* Hf3TiS5Se3 (Cm), sheet, 2 layers: rVV10 average nearest-neighbour interatomic distance 2.538 Å, thickness excluding van der Waals radii 9.092 Å, mean interlayer spacing ⟨d⟩ 5.985 Å
* CaLaPt2Ni6B2 (P6/mmm, #191), neutral La-on-Pt antisite, 36 atoms per supercell, pure elements as reference: r2SCAN+rVV10 ΔEf 1.06 eV
* (10-10)-oriented intermetallic Co5Ni surface (P-62m, #189), t_film = 14.8 Å: r²SCAN average nearest-neighbour interatomic distance 2.415 Å, z_max − z_min of the slab's atomic positions 13.46 Å, shortest interatomic contact 2.370 Å
* ordered Na0.8Li0.2I (Immm, #71): WC (remark: doubtful: it includes the strain energy of another functional's geometry) E_form -1.50 eV/atom
* HfGe2Si3N8 (R-3m, #166), neutral Si-on-Ge antisite, 28 atoms per supercell, pure elements as reference: r²SCAN ΔEf -1.90 eV
* KInGe2O6 (C2/c), (001) surface, 5.4 Å film: r²SCAN valence band maximum below the vacuum level 6.21 eV
* cubic spinel zinc gallate, W replacing Zn, 1-in-4 replacement: r²SCAN (remark: doubtful: the moment doesn't fit the electron count, so bands are partly filled on this k-mesh) net spin magnetisation per cell 3.375 Bohr magnetons, maximum local spin moment 1.668 Bohr magnetons
* Ca2LaN2 (R-3m), (11-20) surface, 5.5 Å film: r2SCAN+SOC density of states within about 0.2 eV of the Fermi energy 0.310 states/eV per atom
* Fe2Ge3 (P-4c2), neutral Ge vacancy (4-fold site), 40-atom cell, Ge-rich: r²SCAN (remark: doubtful: the cells may be in different spin or electronic states, so their differences needn't come from the stated change) ΔEf 0.46 eV
* A15 V3Pd (Pm-3n), Sn substituting for V, 1 in 24: r2SCAN+SOC density of states within about 0.4 eV of the Fermi energy 1.160 states/eV per atom
* intermetallic Sc3Rh4Ga (R-3m, #166), Cu replacing Rh (8-fold site), 1-in-16 replacement: HSE06 density of states within about 0.4 eV of the Fermi energy 0.283 states/eV per atom
* intermetallic LiBi (P4/mmm, #123): r2SCAN+SOC (remark: doubtful: it includes the strain energy of another functional's geometry) E_form -0.37 eV/atom
* La4BBrCl4 (C2/m), (010) surface, 8.2 Å film: r²SCAN average nearest-neighbour interatomic distance 2.709 Å, z_max − z_min of the slab's atomic positions 6.822 Å, shortest interatomic contact 2.416 Å
* silver zinc aluminum selenide AgZn2AlSe4 (I-42m, #121), (100) slab, t_film = 14.4 Å: r²SCAN surface energy per unit area 0.65 J m-2
* calcium platinum nickel germanide Ca2Pt4NiGe3 (P-4m2, #115), neutral Ca vacancy, periodic cell with 30 atoms: PBEsol density of states within about 0.4 eV of the Fermi energy 0.609 states/eV per atom
* MgYScAl (F-43m), (110) surface, 7.5 Å film: PBEsol surface energy per unit area 1.25 J m-2
* cadmium manganese bromide CdMn2Br6 (P-31m, #162), freestanding sheet, 2-layer stack: HISS conduction-band effective mass 0.41 mₑ
* (111)-oriented beta-cobalt surface, t_film = 8.0 Å: PBEsol E_vac − EF 5.14 eV [observed: Co (fcc, Fm-3m): work function 5 eV]
* monoclinic NbTe2 (C2/m), Cd substituting for Nb (site 2 of 2), 1 in 9: SOGGA (remark: doubtful: it includes the strain energy of another functional's geometry) ΔE_sub 2.15 eV
* barium palladium gallium arsenide Ba2Pd6GaAs (R-3m, #166), (11-20) slab, t_film = 9.9 Å: HISS (remark: doubtful: it includes the strain energy of another functional's geometry) surface energy per unit area 0.94 J m-2
* intermetallic Ag7Cu3 (R-3m, #166): PBEsol density of states within about 0.4 eV of the Fermi energy 0.283 states/eV per atom
* corundum-type indium oxide (R-3c, #167), Y replacing In, 1-in-12 replacement: M05-2X calculated max. energy gap near EF 6.654 eV, calculated occupied-unoccupied gap 6.654 eV [observed: undoped In2O3 (corundum (α), R-3c): optical gap 3.7 eV]
* (100)-oriented ordered MgSn0.5Si0.5P2 surface (I-4, #82), t_film = 11.6 Å: r²SCAN electron affinity 3.80 eV
* NbGa (I41/amd), (001) surface, 19.7 Å film: r²SCAN surface energy per unit area 2.33 J m-2
* Li2CuAsS4 (I-42m, #121), Cd replacing Li, 1-in-8 replacement: HSE06 (remark: doubtful: it includes the strain energy of another functional's geometry) ΔE_sub 2.14 eV
* tin disulfide (SnS2) (Fd-3m, #227): vdW-DF-cx calculated max. energy gap near EF 1.128 eV, calculated occupied-unoccupied gap 1.128 eV [observed: SnS2 (P-3m1): band gap 2.1 eV (n-type)]
* V2CS2 (P-3m1, #164), neutral S-on-C antisite, periodic cell with 35 atoms: HISS density of states within about 0.4 eV of the Fermi energy 0.291 states/eV per atom
* intermetallic MoIrCo2 (P4/mmm, #123), neutral Ir-on-Mo antisite, periodic cell with 32 atoms: r2SCAN+rVV10 density of states within about 0.4 eV of the Fermi energy 0.820 states/eV per atom, spin polarization ratio near the Fermi energy -7.05 %, net spin magnetisation per cell 15.73 Bohr magnetons, maximum local spin moment 1.141 Bohr magnetons
* Mg3IrAu2 (P4/mmm): LDA density of states within about 0.4 eV of the Fermi energy 0.301 states/eV per atom
* Sc8Ir2CuAu3In2 (Pm, #6): r²SCAN average distance between Cu and its 14 nearest neighbours 3.097 Å, average distance between Au and its 14 nearest neighbours 3.136 Å
* hafnium titanium tin sulfide HfTiSnS6, neutral Ti-on-Hf antisite in a sheet, periodic cell with 36 atoms: PBEsol (remark: doubtful) valence band maximum below the vacuum level 6.38 eV
* monoclinic silver carbonate, As replacing C, x_As = 25%: HSE06 calculated max. energy gap near EF 1.022 eV, calculated occupied-unoccupied gap 0.000 eV [observed: Ag2CO3 (P21/m): optical gap 2.36 eV (from a Tauc plot for an indirect gap, at an unstated temperature, by diffuse reflectance, on a powder)]